crystal; space group; case; functional; remark; result; expt.
Ni2Pt2Al; C2/m; -; DFT-r2SCAN; -; "density of electronic states g(E) within roughly 0.2 eV on either side of the Fermi level 1.116 states/eV per atom; G_VRH 68.64 GPa; Hill Young's modulus E_H 186.8 GPa; Poisson's ratio ν_H in the Hill approximation 0.361; polycrystalline longitudinal sound velocity 4.807 km s⁻¹; transverse acoustic velocity v_T in polycrystalline form 2.242 km s⁻¹"; -
orthorhombic RbAgH2Cl4; I222; with the lattice vectors of RbAgH2Br4; DFT-HSE06; -; calculated band gap E_g 4.7 eV; -
orthorhombic ordered Ge0.75Si0.25; Pmma; biaxially strained by -3% in the (010) plane; DFT-PBEsol; -; volume per atom 21 Å^3/atom; -
rhombohedral CaCuF6; R-3; biaxially strained by -1.6% in the (0001) plane; DFT-HSE06; doubtful: the run may have ended in a false, metastable or unconverged electronic or spin state; "spin polarization near the Fermi level 100 %; maximum atom-resolved spin moment 0.868 μB"; -
β-diarsenic tritelluride; -; biaxially strained by +0.8% in the (0001) plane; HSE06+D3(BJ); -; volume per atom 26 Å^3/atom; unstrained As2Te3 (C2/m): volume 28.47 Å³/atom (diffraction)
TiPtAg; P4/nmm; -; DFT-r2SCAN; -; density of electronic states g(E) within roughly 0.2 eV on either side of the Fermi level 0.417 states/eV per atom; -
Pb2HgSn2S5; R-3m; -; DFT-r2SCAN; -; volume per atom 25 Å^3/atom; -
Ca2Ag2Al; Immm; -; DFT-r2SCAN; without LO-TO splitting; highest phonon wavenumber at q = 0 (without LO–TO splitting) 257 cm^-1; -
Ge4F4I3Br; Cm; -; DD-RSH-CAM; -; calculated band gap E_g 3.8 eV; -
tetragonal Ca4ZnIn; P4/mmm; -; DFT-PBEsol; -; "minimum optical phonon frequency ω_min at the Γ point (imaginary modes negative) 50.23 cm^-1; phonon-limited basal-plane resistivity at 300 K 36.17 μΩ·cm; phonon resistivity ρ_ph parallel to c at T = 300 K 25.98 μΩ·cm; electron-phonon coupling parameter 0.429; electron MFP at 300 K 6.247 nm"; -
orthorhombic HfPb2GeO8; Cmmm; -; DFT-PBEsol; without LO-TO splitting; highest phonon wavenumber at q = 0 (without LO–TO splitting) 713 cm^-1; -
tetragonal CaIn4Zn2; I4/mmm; -; DFT-HSE06; -; density of electronic states g(E) within roughly 0.2 eV on either side of the Fermi level 0.279 states/eV per atom; -
BaSrMg; Imma; -; DFT-r2SCAN; -; calculated band gap E_g 0.0 eV; -
rhombohedral Ni2SnSb; R-3m; with the lattice vectors of Au2SnSb; AM05; -; calculated band gap E_g 0.0 eV; -
tetragonal TaMoRu3Co3; P4mm; -; SevenNet-0 (machine-learned potential); -; B_0 244 GPa; -
BaLu2O4; Fd-3m; on the lattice of BaY2O4; DFT-r2SCAN; -; calculated smallest direct gap 3.567 eV; -
rhombohedral BiAsSe3; R3m; 3 GPa; HSE06+D3(BJ); -; calculated band gap E_g 0.4 eV; -
orthorhombic diyttrium triselenide; Fddd; -; DFT-HSE06; -; calculated band gap E_g 2.2 eV; -
trigonal As3GaN4; P3m1; -; RPA@r²SCAN; -; formation enthalpy 0.8 eV/atom; -
tetragonal MnPtCu2; I4/mmm; uniaxial strain ∥ [110]: +4.5%; WC; -; "density of electronic states g(E) within roughly 0.2 eV on either side of the Fermi level 0.417 states/eV per atom; ⟨v_F⟩ 5.822 10⁵ m/s; spin polarization near the Fermi level -20.94 %; maximum atom-resolved spin moment 3.727 μB"; -
cubic TiV3Ru4; Im-3m; -; DFT-PBEsol; -; B_0 261 GPa; -
hexagonal FrLuTe2; P6_3/mmc; -; r²SCAN+SOC; -; formation enthalpy -1.5 eV/atom; -
hexagonal WAl5; P6_322; -; DFT-r2SCAN; -; calculated band gap E_g 0.0 eV; -
tetragonal PdPt3Zn4; P4/mmm; -; WC; -; volume per atom 14 Å^3/atom; -